* SrAs3 (C2/m): r²SCAN mean density of states in a window of roughly ±0.4 eV centred on EF 0.089 states/eV per atom
* full-Heusler ZrNi2Ga, (110) surface, film thickness 4.3 Å: BEEF-vdW work function Φ 4.0 eV
* LaCo2SiP (I4mm): HSE mean density of states in a window of roughly ±0.2 eV centred on EF 0.364 states/eV per atom, spin polarisation in the vicinity of the Fermi level -10.67 %, maximum spin magnetic moment on a single atom 1.069 Bohr magnetons
* Ti2Se3 (R-3c): HSEsol (remark: doubtful) calculated Eg (direct) 0.587 eV
* Mg3Rh2NiIn3 (P-62m): r²SCAN unit-cell parameter a 7.575 Å, unit-cell parameter c 3.148 Å, density ρ 7.237 g/cm3, mean distance to the closest neighbouring atom 2.722 Å, shortest interatomic distance 2.630 Å
* In5GaP6 (C2), neutral antisite In on the P sublattice (site 1 of 3), 36-atom supercell, referenced to the pure elements: r²SCAN formation energy 3.1 eV
* Ga7AlN5As3 (P3m1), Pb atom occupying a Ga lattice site (next to 1 N), 1/14 substitution: r²SCAN substitution energy 3.8 eV
* CaSiN2 (Pna2_1): GGA-PBEsol calculated largest energy gap near the Fermi level 3.426 eV, calculated gap between the highest occupied and lowest unoccupied levels 3.426 eV [observed: CaSiN2 (Pbca): optical gap 4.5 eV (at an unstated temperature, by diffuse reflectance)]
* MgY2Pd3 (P4/mmm): MACE-MPA-0 (machine-learned potential) c44 35.59 GPa, VRH Poisson's ratio 0.329, polycrystalline longitudinal elastic wave velocity vl 4.218 km s⁻¹, transverse elastic wave velocity in the polycrystal 2.131 km s⁻¹, Debye temperature ΘD from the average sound velocity 261.9 K
* Ni7Al (Fm-3m), neutral vacancy on the Ni sublattice (next to 12 Ni), 32 atoms per supercell: r²SCAN average outward breathing displacement of the defect's nearest neighbours -0.015 Å, largest displacement magnitude among host-lattice atoms 0.015 Å
* SnGeSi2O8 (P-4), neutral vacancy on the Si sublattice, 48 atoms per supercell: r²SCAN+D3(BJ)-ATM (remark: doubtful) calculated largest energy gap near the Fermi level 1.413 eV
* VNi2Al (P4/mmm), (110) surface, film thickness 9.3 Å: HSE (remark: doubtful: the cells may be in different spin or electronic states, so their differences needn't come from the stated change) work function Φ 4.5 eV